Simulation summary

Task: estimate the rigid-ion Morse (force field) result for cubic SrTiO3 in Pm-3m (uniaxial strain ∥ [110]: -1%).
Answer: cell volume per atom 12.0 A^3/atom
In experiments on unstrained SrTiO3 (Pm-3m), the volume is 11.91 Å³/atom (diffraction).

Q: What does HSEsol give for orthorhombic Ba2TiSnO6 in Amm2 (+2.4% strain along the [001] axis, no transverse cell relaxation)?
A: The computed band gap E_g is 3.54 eV.